As measured, NiAs2 (Pnnm) has a = 4.758, b = 5.795, c = 3.544 Å (on the paper's own axes). As measured, unstrained NiAs2 (rammelsbergite, Pnnm) has a density of 7.1 g/cm³ (specific gravity of natural mineral, ±0.1).
Task: estimate the DFT (r2SCAN) result for rammelsbergite (NiAs2) [Pnnm] (-1.6% equibiaxial strain in (001)).
Answer: lattice parameter a 4.673 angstrom, lattice constant b 5.677 angstrom, unit-cell edge length c 3.610 angstrom, D_calc 7.233 g/cm3, average nearest-neighbour interatomic distance 2.319 angstrom and distance from arsenic to the closest atom in its first coordination shell 2.319 angstrom

Task: estimate the DFT (LDA) result for BaPbZr2O6 [Pmm2] (-1.5% equibiaxial strain in (001)).
Answer: atomic volume 14 Å3/atom

Task: estimate the PBE+D4 result for Cu2NCl [C2].
Answer: near-Fermi-level density of states (DOS, window half-width ≈ 0.2 eV) 0.424 states/eV per atom and mean Fermi speed 3.622 10⁵ m/s

Q: What does PBE+D3(BJ) give for Mo3VS8 [Imm2]?
A: The atomic volume is 17 Å3/atom.

Task: estimate the DFT (r2SCAN) result for C40 WSi2 (-2% equibiaxial strain in (11-20)).
Answer: E_strained − E_unstrained 19.44 meV per atom and mean in-plane normal stress in the tension-positive convention -12.06 GPa

Q: What does DFT (PBEsol) give for rhombohedral Sb [R-3m] (+2% [11-20] uniaxial strain, lateral dimensions fixed)?
A: The average nearest-neighbour interatomic distance is 2.932 angstrom, the distance from antimony to the closest atom in its first coordination shell is 2.932 angstrom and the largest Sb–ligand distance in the first coordination shell is 3.339 angstrom.

Q: What does DFT (PBE) give for In2Ga3P3As2 [Cm]?
A: The enthalpy of formation is -0.3 eV/atom.

Task: estimate the DFT (PBEsol) result for BAlPSb [R3m] (at 4 GPa).
Answer: near-Fermi-level density of states (DOS, window half-width ≈ 0.2 eV) 0.311 states/eV per atom

Q: What does DFT (PBEsol) give for PtFeNi2 [Pmmm] (remark: not the ground state)?
A: The D_calc is 12.89 g/cm3, the average nearest-neighbour interatomic distance is 2.487 angstrom, the lattice parameter a is 2.616 angstrom, the lattice constant b is 3.483 angstrom, the unit-cell edge length c is 5.207 angstrom and the mean distance d_avg of the 12 nearest atoms from the Pt site is 2.591 angstrom.

Task: estimate the DFT (PBE) result for La2FeVO6 [P4/mmm].
Answer: enthalpy of formation -2.6 eV/atom

Task: estimate the EDIP (force field) result for 8H-SiC (+3% equibiaxial strain in (10-10)).
Answer: E_strained − E_unstrained 27.25 meV per atom and mean in-plane normal stress in the tension-positive convention 13.49 GPa

Q: What does optB88-vdW give for WNbS3Se [P3m1]?
A: The atomic volume is 20 Å3/atom.

Task: estimate the DFT (LDA) result for BaSn2O3 [P4/nmm] (remark: without LO-TO splitting).
Answer: highest Γ-point phonon frequency 451 cm-1

Experimentally, HgS (F-43m) has a highest zone-centre phonon of 177 cm⁻¹ (film, optical spectra).
Task: estimate the MACE-MPA-0 (machine-learned potential) result for beta-HgS (remark: without LO-TO splitting).
Answer: highest Γ-point phonon frequency 150 cm-1

Task: estimate the DFT (r2SCAN) result for K2GeBr6 [P21/c].
Answer: electron effective mass m* 0.56 m0

Task: estimate the MACE-MPA-0 (machine-learned potential) result for TcO2 [P42/mnm].
Answer: atomic volume 11 Å3/atom